Formula, Symmetry, System, Functional, Result, experimental value
KTaS3, Pna21, -, HSE06, computed least direct gap 0.78 eV, -
Hf2CO2, R-3m, compare: mixture, BEEF-vdW against the same mixture, energy in BEEF-vdW above the mixture of its competing phases 190 meV per atom, -
NpZrCN, P4/nmm, -, r2SCAN, volume 14.1 Å³/atom, -
Li2Fe2(SO4)2F3, P1, -, r²SCAN+U, formation energy -2.04 eV/atom, -
Fe2Ga5, I4/mmm, -, r2SCAN, largest atomic moment 2.71 μB; magnetisation 0.54 T; size of the spin polarisation at Fermi level 23 %; lead of parallel spins over the best other order 14 meV per magnetic atom, -
Cs4Pu3O12, I4/mmm, -, r2SCAN, formation energy -2.32 eV/atom, -
KFeCl4, P-1, -, r²SCAN+U+rVV10, formation energy -1.47 eV/atom, -
BaAg4Cd, P-6m2, -, r2SCAN, density 8.04 g/cm³; energy above competing phases 10 meV/atom; cohesive energy 2.62 eV/atom; states at Fermi level 0.38 per eV per atom, -
ThNi9Si4, I41/amd, -, r2SCAN, volume 13.1 Å³/atom, -
BeCr2S4, Pnma, -, r2SCAN, density 3.46 g/cm³; energy above competing phases 8 meV/atom; cohesive energy 4.32 eV/atom, -
UIr, I213, -, r2SCAN, volume 18.1 Å³/atom, UIr (P21): volume 20.57 Å³/atom (diffraction)
BaMgSi, P63/mmc, -, r2SCAN, density 3.44 g/cm³; energy above competing phases 93 meV/atom; cohesive energy 3.19 eV/atom, "BaMgSi (anti-PbFCl type, P4/nmm): density 3.81 g/cm³ (directly measured density)"
Tl3Zn2F7, R3m, -, r2SCAN, volume 18.6 Å³/atom, -
VBO4, I41/amd, -, r2SCAN, computed least direct gap 1.38 eV, -
CsFeCl4, C2/m, -, r²SCAN+U+rVV10, density 3.52 g/cm³, "CsFeCl4 (BaSO4 type, Pnma): density 2.74 g/cm³ (single crystal)"
NbS2Cl2, C2/m, -, HSE06, computed least direct gap 2.49 eV, -
scheelite-type LuVO4, I41/a, -, r2SCAN, bulk modulus 166 GPa, "LuVO4 (I41/amd): bulk modulus 147 GPa (powder, high-pressure X-ray diffraction in methanol-ethanol)"
LiCuNiF6, R3, -, r²SCAN+U, computed least direct gap 1.56 eV, -
Y4AsP2, R-3m, -, r²SCAN+rVV10, volume 25.5 Å³/atom, -
MoNiSi, P-62m, -, r2SCAN, density 8.05 g/cm³; cohesive energy 5.44 eV/atom; states at Fermi level 0.85 per eV per atom, -
Ba2CoRuO6, R3m, -, r2SCAN, formation energy -2.05 eV/atom, -
Li5Zn2P3, Imm2, -, LAK, net magnetic moment 0.00 μB/atom, -
SrNiO2, Cmcm, -, r²SCAN+rVV10, density 5.44 g/cm³; cohesive energy 5.23 eV/atom, -
Cs4P2O7, Cm, -, r2SCAN, volume 23.3 Å³/atom, -